Simulation summary

We ran DFT-r2SCAN on TaZr<sub>3</sub>N<sub>4</sub> [Pm-3m] and found that its ρ is 9.10 g cm⁻³, its decomposition energy (negative if stable) is 120 meV/atom, its atomisation energy per atom is 7.19 eV per atom and its DOS at E<sub>F</sub> is 0.36 per eV per atom.
We ran DFT-r2SCAN on Ir<sub>4</sub>Ca<sub>3</sub>Si<sub>4</sub> [I-43m] and found that its E<sub>f</sub> is -1.0 eV per atom.
When Nb2Au [I4/mmm] is calculated with DFT-r2SCAN, the total magnetic moment per atom is 0.0 μB per atom.
When Sn<sub>15</sub>Ni<sub>16</sub>GeO<sub>48</sub> [R3] is calculated with r2SCAN+U, the calculated energy gap is 2.5 eV.
We ran DFT-r2SCAN on ThFe2Si2 [I4/mmm] (no spin) and found that its calculated energy gap is 0.0 eV.
We ran G0W0 from r2SCAN (with r2SCAN's spin-orbit coupling added) on Zn<sub>2</sub>Ge<sub>2</sub>SbP<sub>3</sub> [C2] and found that its calculated min. direct gap (G0W0, incl. SOC) is 1.41 eV and its calculated difference between the direct and fundamental band gaps (G0W0+SOC) is 0.00 eV.
When the (001) surface of BiScS3 [Pnma] is calculated with r2SCAN+rVV10, the VBM depth below vacuum is 6.1 eV.
We ran DFT-HSE06 on Pb<sub>2</sub>BrClF<sub>2</sub> [P4/nmm] and found that its calculated energy gap is 3.8 eV.
We ran r2SCAN+rVV10 on ZrSc<sub>8</sub>N<sub>6</sub> [R-3] and found that its total magnetic moment per atom is 0.0 μB per atom.
We ran DFT-r2SCAN on a (1-21)-oriented AlGa<sub>7</sub>Ag<sub>8</sub>Se<sub>8</sub>S<sub>8</sub> surface [P1] and found that its γ<sub>surf</sub> is 0.4 J/m^2.
We ran HSEsol on MgCd3Te4 [Amm2] and found that its calculated direct gap E<sub>g</sub>^dir is 1.83 eV, its calculated band-gap energy (incl. SOC) is 1.54 eV, its ρ is 5.34 g cm⁻³ and its decomposition energy (negative if stable) is 2 meV/atom.
When PdMg<sub>4</sub>Y [Pmma] is calculated with DFT-r2SCAN, the ρ is 3.61 g cm⁻³, the decomposition energy (negative if stable) is 19 meV/atom, the atomisation energy per atom is 2.86 eV per atom and the DOS at E<sub>F</sub> is 0.52 per eV per atom.
When SnBe<sub>7</sub>Cd<sub>24</sub>Se<sub>32</sub> [P-43m] is calculated with r2SCAN+rVV10, the E<sub>f</sub> is -0.7 eV per atom.
We ran HSEsol on SnIn<sub>2</sub>CdAs<sub>4</sub> [I-42m] and found that its calculated energy gap is 0.3 eV.
We ran DFT-r2SCAN on a (110)-oriented Mo<sub>3</sub>W surface [Fm-3m] and found that its electron work function is 4.6 eV.
We ran DD-RSH-CAM with spin-orbit coupling on cubic SrTiO3 [Pm-3m] and found that its calculated DD-RSH-CAM minimum direct gap minus fundamental gap is 0.41 eV.
We ran r2SCAN+rVV10 on InBiTe<sub>3</sub> [P2<sub>1</sub>/m] and found that its E<sub>f</sub> is -0.2 eV per atom.
We ran DFT-r2SCAN on CuAgGeSe<sub>3</sub> [Cc] and found that its total magnetic moment per atom is 0.0 μB per atom.
When a (100)-oriented Mo<sub>7</sub>Sc<sub>16</sub>AgO<sub>48</sub> surface [Fmmm] is calculated with DFT-r2SCAN, the γ<sub>surf</sub> is 0.9 J/m^2.
We ran DFT-r2SCAN on Li in an interstitial position in Zn<sub>7</sub>Mg<sub>6</sub> [R-3m] and found that its net cell magnetic moment change ΔM for one added Li atom is 0.00 μ_B.
We ran r2SCAN+rVV10 on CaCd2Sb2 [P-3m1] and found that its V/N is 28 Å3/atom. In the lab, CaCd2Sb2 (P-3m1) shows a volume of 28.44 Å³/atom (diffraction).
When UOs2 [P63/mmc] is calculated with DFT-r2SCAN, the V/N is 18 Å3/atom. In experiments on UOs2 (Fd-3m), the volume is 17.68 Å³/atom (diffraction).
When Mn<sub>23</sub>BaF<sub>48</sub> [P1] is calculated with r2SCAN+U, the ρ is 4.05 g cm⁻³ and the decomposition energy (negative if stable) is 14 meV/atom.
When a neutral Al vacancy defect in AlGaN<sub>2</sub> [P3m1] (aluminum-rich environment) is calculated with DFT-r2SCAN, the defect formation enthalpy ΔH<sub>f</sub> is 9.4 eV.